Simulation summary

| Formula | Symmetry | Case | Theory | Result | measured |
|---|---|---|---|---|---|
| Cr3O5 | C2/c | double counting: following, kelvin: 600 | PBEsol+DMFT at 600 K | magnetic-ion contribution to the states at the poorer edge of the DMFT gap (0 if there is no gap or a wide band sets it) 0.0 % | - |
| LaPdBi | F-43m | - | HSE06 | theoretical energy gap 0.5 eV | band gap 0.05 eV (polycrystal, Arrhenius slope of high-temperature resistivity) |
| NaCd2InTe4 | I-4 | - | r2SCAN+rVV10 | E_f -0.6 eV per atom | - |
| V2OTe2 | I4/mmm | - | r2SCAN+rVV10 | bulk modulus B 40 GPa | - |
| Ba2Ag2BeS4 | Fddd | - | HSE06 | theoretical energy gap 2.7 eV | - |
| WBeB | P-6m2 | ISPIN = 1 | PBE | E_f -0.3 eV per atom | - |
| NaSrAgC4 | R3m | - | r2SCAN | E_f 0.3 eV per atom | - |
| Ti3Ta5V16 | P-43m | - | r2SCAN | bulk modulus B 177 GPa | - |
| brownmillerite-type Sr2MnGaO5 | - | - | PBE | volume 14 A^3/atom | volume 13.39 Å³/atom (diffraction) |
| Hg2SO4 | P2/c | - | HSE06 | volume 18 A^3/atom | volume 16.59 Å³/atom (295 K, diffraction) |
| Cs2SnI2Br4 | Imm2 | - | r2SCAN+rVV10 | density ρ 4.64 g/cm3; E_hull (compound itself excluded from the hull) 12 meV atom⁻¹; atomization energy per atom 2.86 eV per atom | - |
| Sr3CrSbO3 | P63/m | - | r2SCAN+rVV10 | net spin moment 0.0 μB/atom | - |